{"formula": "Ga₂Se₅", "sg": "I4/m", "xc": "r2SCAN and r2SCAN+rVV10", "high-frequency relative permittivity": 9.68, "ionic dielectric constant ε_ion": 13.7, "index of refraction (n)": 3.11, "birefringence": 0.596, "normal-incidence reflectance below the band gap": 0.264, "electronic polarisability [Å³ per formula unit]": 30.2}
{"formula": "AuBS₂", "sg": "C2/c", "xc": "r2SCAN and r2SCAN+rVV10", "high-frequency relative permittivity": 5.73, "ionic dielectric constant ε_ion": 0.50, "index of refraction (n)": 2.39, "birefringence": 0.605, "normal-incidence reflectance below the band gap": 0.169, "electronic polarisability [Å³ per formula unit]": 12.1}
{"formula": "rock-salt lithium hydride", "lab value": "electronic permittivity = 3.61, refractive index = 1.9 (prism indices at 436-589 nm extrapolated to infinite wavelength)", "xc": "hybrid DFT (HSE06)", "high-frequency relative permittivity": 3.97, "index of refraction (n)": 1.99, "birefringence": 0.000, "normal-incidence reflectance below the band gap": 0.110, "electronic polarisability [Å³ per formula unit]": 1.91}
{"formula": "NiV(PO₄)₂", "sg": "P2₁/m", "xc": "PBEsol+U", "high-frequency relative permittivity": 4.18, "ionic dielectric constant ε_ion": 5.75, "index of refraction (n)": 2.04, "birefringence": 0.240, "normal-incidence reflectance below the band gap": 0.118, "electronic polarisability [Å³ per formula unit]": 16.5}
{"formula": "GdMnGe₂O₇", "sg": "Cmme", "xc": "hybrid DFT (HSE06)", "high-frequency relative permittivity": 3.95, "index of refraction (n)": 1.99, "birefringence": 0.110, "normal-incidence reflectance below the band gap": 0.109, "electronic polarisability [Å³ per formula unit]": 15.0}
{"formula": "Sr3LaMn2W2O12", "sg": "P1", "xc": "r2SCAN+U and HSE06", "high-frequency relative permittivity": 4.65, "ionic dielectric constant ε_ion": 21.5, "index of refraction (n)": 2.16, "birefringence": 0.054, "normal-incidence reflectance below the band gap": 0.134, "electronic polarisability [Å³ per formula unit]": 34.2}
{"formula": "potassium tellurite (K₂TeO₃)", "sg": "P3̄", "xc": "DFT (r2SCAN)", "high-frequency relative permittivity": 2.71, "ionic dielectric constant ε_ion": 3.89, "index of refraction (n)": 1.65, "birefringence": 0.057, "normal-incidence reflectance below the band gap": 0.060, "electronic polarisability [Å³ per formula unit]": 10.5}
{"formula": "Rb₄Nb₂Si₈O₂₃", "sg": "P1̄", "xc": "hybrid DFT (HSE06)", "high-frequency relative permittivity": 2.61, "index of refraction (n)": 1.61, "birefringence": 0.022, "normal-incidence reflectance below the band gap": 0.055, "electronic polarisability [Å³ per formula unit]": 45.6}
{"formula": "Cd₇ZnTe₈", "sg": "F4̄3m", "xc": "r2SCAN and r2SCAN+rVV10", "high-frequency relative permittivity": 7.56, "ionic dielectric constant ε_ion": 2.95, "index of refraction (n)": 2.75, "birefringence": 0.000, "normal-incidence reflectance below the band gap": 0.218, "electronic polarisability [Å³ per formula unit]": 88.4}
{"formula": "cristobalite-like GeSe2", "sg": "I-42d", "lab value": "GeSe2 (phase not stated): refractive index = 3.32 (at 589 nm, greatest principal value)", "xc": "hybrid DFT (HSE06)", "high-frequency relative permittivity": 6.53, "index of refraction (n)": 2.55, "birefringence": 0.072, "normal-incidence reflectance below the band gap": 0.191, "electronic polarisability [Å³ per formula unit]": 12.5}
{"formula": "RuSi₄P₄", "sg": "P1", "xc": "DFT (r2SCAN)", "high-frequency relative permittivity": 13.5, "ionic dielectric constant ε_ion": 2.96, "index of refraction (n)": 3.67, "birefringence": 0.101, "normal-incidence reflectance below the band gap": 0.327, "electronic polarisability [Å³ per formula unit]": 29.1}
{"formula": "PtSnS₄", "sg": "P2/m", "xc": "r2SCAN and r2SCAN+rVV10", "high-frequency relative permittivity": 9.33, "ionic dielectric constant ε_ion": 4.01, "index of refraction (n)": 3.05, "birefringence": 0.771, "normal-incidence reflectance below the band gap": 0.257, "electronic polarisability [Å³ per formula unit]": 22.0}
{"formula": "CaLaAgF₆", "sg": "P3", "xc": "DFT (r2SCAN)", "high-frequency relative permittivity": 2.69, "index of refraction (n)": 1.64, "birefringence": 0.008, "normal-incidence reflectance below the band gap": 0.059, "electronic polarisability [Å³ per formula unit]": 10.7, "highest infrared-active longitudinal optical mode frequency [cm⁻¹]": 426}
{"formula": "Ba2AgCuS2F2", "sg": "P-4m2", "xc": "hybrid DFT (HSE06)", "high-frequency relative permittivity": 4.55, "index of refraction (n)": 2.13, "birefringence": 0.247, "normal-incidence reflectance below the band gap": 0.131, "electronic polarisability [Å³ per formula unit]": 20.8}
{"formula": "Li₂C₆H₄O₈S₂·2H₂O", "sg": "P1̄", "xc": "hybrid DFT (HSE06)", "high-frequency relative permittivity": 2.58, "index of refraction (n)": 1.61, "birefringence": 0.231, "normal-incidence reflectance below the band gap": 0.054, "electronic polarisability [Å³ per formula unit]": 22.1}
{"formula": "SiSeS", "sg": "Cmmm", "xc": "hybrid DFT (HSE06)", "high-frequency relative permittivity": 4.59, "index of refraction (n)": 2.14, "birefringence": 0.463, "normal-incidence reflectance below the band gap": 0.132, "electronic polarisability [Å³ per formula unit]": 9.66}
{"formula": "Cs₂KCrF₆", "sg": "Fm3̄m", "xc": "r2SCAN+U and HSE06", "high-frequency relative permittivity": 2.25, "ionic dielectric constant ε_ion": 4.08, "index of refraction (n)": 1.50, "birefringence": 0.000, "normal-incidence reflectance below the band gap": 0.040, "electronic polarisability [Å³ per formula unit]": 12.7}
{"formula": "Bi₂OSe₂", "sg": "Ibam", "xc": "DFT (r2SCAN)", "remark": "has imaginary modes", "high-frequency relative permittivity": 13.6, "index of refraction (n)": 3.69, "birefringence": 0.633, "normal-incidence reflectance below the band gap": 0.329, "electronic polarisability [Å³ per formula unit]": 23.4, "highest infrared-active longitudinal optical mode frequency [cm⁻¹]": 447}
{"formula": "Bi₄V₂O₁₁", "sg": "Cm", "lab value": "Bi2VO5.5 (alloy): refractive index = 2.4 (film, at 532 nm)", "xc": "hybrid DFT (HSE06)", "high-frequency relative permittivity": 4.85, "index of refraction (n)": 2.20, "birefringence": 0.087, "normal-incidence reflectance below the band gap": 0.141, "electronic polarisability [Å³ per formula unit]": 34.4}
{"formula": "LuBiO₃", "sg": "Pnma", "xc": "hybrid DFT (HSE06)", "high-frequency relative permittivity": 5.01, "index of refraction (n)": 2.24, "birefringence": 0.066, "normal-incidence reflectance below the band gap": 0.146, "electronic polarisability [Å³ per formula unit]": 9.84}
{"formula": "Mg4Se3S", "sg": "Pmn21", "xc": "hybrid DFT (HSE06)", "high-frequency relative permittivity": 4.10, "index of refraction (n)": 2.03, "birefringence": 0.027, "normal-incidence reflectance below the band gap": 0.115, "electronic polarisability [Å³ per formula unit]": 24.4}
{"formula": "MnI2", "sg": "P-3m1", "xc": "hybrid DFT (HSE06)", "high-frequency relative permittivity": 4.52, "index of refraction (n)": 2.13, "birefringence": 0.185, "normal-incidence reflectance below the band gap": 0.130, "electronic polarisability [Å³ per formula unit]": 13.1}
{"formula": "Sb₂O(SO₄)₂", "sg": "P4₁2₁2", "xc": "hybrid DFT (HSE06)", "high-frequency relative permittivity": 3.09, "index of refraction (n)": 1.76, "birefringence": 0.094, "normal-incidence reflectance below the band gap": 0.075, "electronic polarisability [Å³ per formula unit]": 18.8}
{"formula": "Sr₂CrO₅", "sg": "C2/m", "xc": "DFT (r2SCAN)", "remark": "has imaginary modes", "high-frequency relative permittivity": 3.77, "index of refraction (n)": 1.94, "birefringence": 0.082, "normal-incidence reflectance below the band gap": 0.102, "electronic polarisability [Å³ per formula unit]": 14.8, "highest infrared-active longitudinal optical mode frequency [cm⁻¹]": 993}
{"formula": "CZTS (Cu₂ZnSnS₄)", "sg": "I4̄", "lab value": "electronic permittivity = 7 (room-temperature ellipsometry), refractive index = 2.812 (at 619.9 nm, 300 K, spectroscopic ellipsometry)", "xc": "DFT (r2SCAN)", "high-frequency relative permittivity": 9.27, "ionic dielectric constant ε_ion": 2.52, "index of refraction (n)": 3.04, "birefringence": 0.035, "normal-incidence reflectance below the band gap": 0.256, "electronic polarisability [Å³ per formula unit]": 27.8}
{"formula": "BaMgO₂", "sg": "P3₁21", "xc": "hybrid DFT (HSE06)", "high-frequency relative permittivity": 3.25, "index of refraction (n)": 1.80, "birefringence": 0.017, "normal-incidence reflectance below the band gap": 0.082, "electronic polarisability [Å³ per formula unit]": 6.94}
{"formula": "MnAs₄S₇", "sg": "C2/m", "xc": "hybrid DFT (HSE06)", "high-frequency relative permittivity": 14.2, "index of refraction (n)": 3.77, "birefringence": 1.806, "normal-incidence reflectance below the band gap": 0.337, "electronic polarisability [Å³ per formula unit]": 48.7}
{"formula": "neodymium aluminate (NdAlO₃)", "sg": "R3̄c", "xc": "DFT (r2SCAN)", "high-frequency relative permittivity": 4.24, "ionic dielectric constant ε_ion": 19.2, "index of refraction (n)": 2.06, "birefringence": 0.028, "normal-incidence reflectance below the band gap": 0.120, "electronic polarisability [Å³ per formula unit]": 6.58}
{"formula": "Gd₂V₂O₇", "sg": "Fd3̄m", "xc": "r2SCAN+U and HSE06", "remark": "has imaginary modes", "high-frequency relative permittivity": 5.63, "index of refraction (n)": 2.37, "birefringence": 0.000, "normal-incidence reflectance below the band gap": 0.166, "electronic polarisability [Å³ per formula unit]": 18.6, "highest infrared-active longitudinal optical mode frequency [cm⁻¹]": 715}
{"formula": "SrSnSi₃O₉", "sg": "P6̄c2", "xc": "DFT (r2SCAN)", "high-frequency relative permittivity": 2.71, "ionic dielectric constant ε_ion": 4.61, "index of refraction (n)": 1.65, "birefringence": 0.010, "normal-incidence reflectance below the band gap": 0.060, "electronic polarisability [Å³ per formula unit]": 16.3}
{"formula": "CePO4", "sg": "P21/c", "lab value": "refractive index = 1.79 (monazite, at 589 nm, mineral)", "xc": "hybrid DFT (HSE06)", "high-frequency relative permittivity": 3.27, "index of refraction (n)": 1.81, "birefringence": 0.050, "normal-incidence reflectance below the band gap": 0.083, "electronic polarisability [Å³ per formula unit]": 7.78}
{"formula": "MgCr₂O₆", "sg": "Amm2", "xc": "r2SCAN+U and HSE06", "high-frequency relative permittivity": 3.28, "ionic dielectric constant ε_ion": 2.60, "index of refraction (n)": 1.81, "birefringence": 0.463, "normal-incidence reflectance below the band gap": 0.083, "electronic polarisability [Å³ per formula unit]": 13.5}